Compound & Space group & Functional & R2SCAN gap with the coupling [eV] & expt. \\
\hline
Tl$_{3}$BiSc$_{2}$Te$_{6}$ & C2/m & r2SCAN+SOC & 0.00 & - \\
KAuS$_{5}$ & Ibam & r2SCAN+SOC & 1.92 & - \\
TlPt$_{3}$O$_{4}$ & Fm$\bar{3}$m & r2SCAN+SOC & 0.95 & - \\
Fr$_{3}$H$_{2}$Cl & P$\bar{3}$m1 & r2SCAN+SOC & 2.73 & - \\
C26H32Cd2N6O12 & P-1 & r2SCAN+SOC & 3.85 & - \\
Tl$_{2}$(OH)Cl & P2$_{1}$/m & r2SCAN+SOC & 2.19 & - \\
RhSnSbO$_{6}$ & P4$_{2}$nm & r2SCAN+SOC & 1.31 & - \\
KCuZrS$_{3}$ & Cmcm & r2SCAN+SOC & 0.85 & optical gap 1.4 eV (at an unstated temperature, by diffuse reflectance, on a powder) \\
YAlSe3 & Pm & r2SCAN+SOC & 1.87 & - \\
KZr(HPO$_{4}$)(PO$_{4}$) & P2/c & r2SCAN+SOC & 5.00 & - \\
In$_{4}$SnS$_{8}$ (stannum indium sulfide) & R3m & r2SCAN+SOC & 0.77 & In4SnS8 (cubic, Fd-3m): optical gap 2.08 eV (powder, 298 K, diffuse reflectance Tauc plot) \\
C12H8ClNO5S & P-1 & r2SCAN+SOC & 2.39 & - \\
Cs$_{2}$PbGeCl$_{6}$ & Fm$\bar{3}$m & r2SCAN+SOC & 0.80 & - \\
Ag3CuCl4 & I-42m & r2SCAN+SOC & 0.63 & - \\
(H3O)CF3SO3 & P21/c & r2SCAN+SOC & 7.44 & - \\
K2NaGaP2 & Ibam & r2SCAN+SOC & 1.85 & - \\